With PBE, we obtain for hexagonal ZrHf [P-6m2] a length of lattice vector a of 3.218 Å, a c-axis length of 5.124 Å, a D_calc of 9.749 g/cm^3, a nearest-neighbor distance averaged over all atoms of 3.165 Å and a minimum nearest-neighbour distance of 3.165 Å. With PBE, we obtain for monoclinic NbLaBa2O6 [C2/m] a length of lattice vector a of 10.61 Å, a b lattice parameter of 6.137 Å and a c-axis length of 6.205 Å. Calculations on WO3 [Pm-3m] with PBE yield a length of lattice vector a of 3.826 Å, a D_calc of 6.873 g/cm^3, a nearest-neighbor distance averaged over all atoms of 1.913 Å and an average nearest-neighbor distance around W (CN = 6) of 1.913 Å. As measured, WO3 (Pm-3m) has a = 3.772 Å (powder). As measured, WO3 (P21/c) has a density of 7.16 g/cm³ (specific gravity). With PBEsol, we obtain for tetragonal SnPb4Se5 [I4/mmm] a length of lattice vector a of 4.292 Å, a c-axis length of 30.36 Å, a D_calc of 7.973 g/cm^3, a nearest-neighbor distance averaged over all atoms of 3.014 Å and a minimum nearest-neighbour distance of 2.972 Å. With r2SCAN, we obtain for a Zn substitutional in fcc Co (site fraction 1/27) a length of lattice vector a of 3.518 Å, a doped-site bond distance d_avg, averaged over the 12 nearest neighbours of 2.521 Å and a lattice volume change on a per-atom basis of 0.618 %. Calculations on a P atom occupying an O lattice site (site 1 of 3) in orthorhombic Sn3MoO8 [Cmmm] (6.25% P doping) with PBEsol yield a length of lattice vector a of 6.885 Å, a b lattice parameter of 6.774 Å, a c-axis length of 6.584 Å, a doped-site bond distance d_avg, averaged over the 3 nearest neighbours of 2.419 Å and a lattice volume change on a per-atom basis of 6.203 %. Calculations on orthorhombic SnRb2O2 [P212121] with PBE yield a length of lattice vector a of 5.896 Å, a b lattice parameter of 7.647 Å and a c-axis length of 11.48 Å. When it is measured, a = 5.761, b = 7.493, c = 11.167 Å (diffraction, on the paper's own axes). Calculations on Au substituting for Zn in Mg3ZnO4 [P3m1] (1 in 4) with r2SCAN yield a length of lattice vector a of 3.250 Å, a c-axis length of 10.56 Å, a doped-site bond distance d_avg, averaged over the 4 nearest neighbours of 2.220 Å and a lattice volume change on a per-atom basis of 2.033 %.